Computed values

rhombohedral Pb$_{3}$SSe$_{4}$Sn$_{2}$ [R3m], (11-20) facet, 6.4 Å thick film
functional: r2SCAN meta-GGA
CBM depth below vacuum: 3.86 eV

β-InSe [P63/mmc], sheet, 1 layer
functional: WC
CBM depth below vacuum: 4.43 eV
expt.: InSe (layered, R3m): electron affinity 4.45 eV (few layers)